Calculated properties

We ran rev-vdW-DF2 on zinc-blende InAs (space group F-43m, #216) and found that its volume is 29 Å³/atom. As measured, InAs (F-43m) has a volume of 27.79 Å³/atom (diffraction).